According to HSE06 hybrid DFT, Y2Te3 (P-3m1) has a calculated bandgap energy of 1.49 eV.
According to HSE06 hybrid DFT, TiSnS3 (Pnma) has a calculated bandgap energy of 0.87 eV.
According to HSE06 hybrid DFT, I4PtTl2 (P4/mmm) has a calculated bandgap energy of 1.83 eV.
At the HSE06 hybrid DFT level, Bi2WO6 (C2/m) shows a calculated bandgap energy of 3.20 eV.
According to HSE06 hybrid DFT, CuNaSe (F-43m) has a calculated bandgap energy of 1.23 eV.
According to DD-r²SCANH, CCaO3 (P212121) has a calculated bandgap energy of 9.63 eV.
According to G0W0 with spin-orbit coupling, Ba2BiO6Ta (R-3) has a calculated bandgap energy of 3.31 eV. In the lab, Ba2BiO6Ta (R-3) shows a band gap of 3.2 eV (film, 40 nm, optical absorption).
At the HSE06 hybrid DFT level, Ba4Cu3O9Sn (Pm-3n) shows a calculated bandgap energy of 2.32 eV.
According to HSE06 hybrid DFT, BiF6Li3 (P-1) has a calculated bandgap energy of 6.67 eV.
According to HSE06 hybrid DFT, AlKO2 (I-42d) has a calculated bandgap energy of 5.75 eV.
At the r2SCAN meta-GGA level, double perovskite Cl6Cs2InNa shows a calculated bandgap energy of 3.73 eV. Measurements on it find an optical gap of 4.9 eV (powder, UV-vis absorption).
According to HSE06 hybrid DFT, AgIn2LiPo4 (Pc) has a calculated bandgap energy of 0.68 eV.
At the r2SCAN meta-GGA level, CaF6Mo (Fm-3m) shows a calculated bandgap energy of 0.59 eV.
At the DD-r²SCANH with spin-orbit coupling level, tetragonal LiO2Y shows a calculated bandgap energy of 7.32 eV.
At the GGA-PBEsol level, Au3Er11 (P21/m) (remark: 4f levels left out) shows a calculated bandgap energy of 0.00 eV.
At the HSE06 hybrid DFT level, BrCl2Hf (Amm2) shows a calculated bandgap energy of 0.68 eV.